Calculated properties

wolframite-type WNiO4; r2SCAN+U; theoretical minimum direct band gap 3.28 eV; vs experiment: WNiO4 (P2/c): smallest direct gap = 3.0 eV (nanostructure, UV-Vis-NIR absorbance)
triclinic AgAuSe2O8 [P-1, no. 2]; r2SCAN+rVV10; theoretical minimum direct band gap 0.66 eV
monoclinic ZrLi2F6 [C2/c, no. 15]; HSE06; theoretical minimum direct band gap 7.95 eV
tetragonal WHgO4 [I41/a, no. 88]; HSE06; theoretical minimum direct band gap 3.58 eV